Computed values

We ran MS-B86bl on Fe3Ge (Cmcm, orthorhombic) and found that its density of states N(E) averaged over approximately EF ± 0.4 eV is 0.576 states/eV per atom, its spin polarization ratio near the Fermi energy is -13.12 % and its maximum local spin moment is 2.254 μB. In the lab, Fe3Ge (Pm-3m) shows an ordered moment of 2.2 μB (for Fe, magnetization and Mossbauer spectroscopy). We ran r²SCAN+SOC on the (110) surface of NbW4 (C2/m) (4.2 Å film) and found that its specific surface energy is 3.58 J m-2. We ran vdW-DF3-opt2 on the (0001) face of MoPd3Pt3 (P6_3/m, hexagonal) (4.5 Å thick) and found that its density of states N(E) averaged over approximately EF ± 0.2 eV is 1.241 states/eV per atom. When a neutral vacancy on the titanium sublattice in MnRhSnTi (F-43m, cubic) (32-atom host supercell) is calculated with r2SCAN meta-GGA (remark: doubtful: the moment doesn't fit the electron count, so bands are partly filled on this k-mesh), the net spin magnetisation per cell is 21.26 μB and the maximum local spin moment is 3.416 μB. When BrTeY (Pmmn, orthorhombic) is calculated with HSE03, the calculated min. direct gap is 1.996 eV. We ran GGA-PBEsol on the (110) face of CdO2Sn (P2_1/m, monoclinic) (8.3 Å thick) and found that its specific surface energy is 0.41 J m-2. We ran r²SCAN+rVV10 on a neutral Si vacancy (site 2 of 2) in Zr2NiSi3 (Fmmm) (24-atom cell) and found that its density of states N(E) averaged over approximately EF ± 0.4 eV is 0.422 states/eV per atom. We ran HSE12 on the (110) surface of MoNiAu2 (P4mm) (7.8 Å film) and found that its E_vac − EF is 4.58 eV.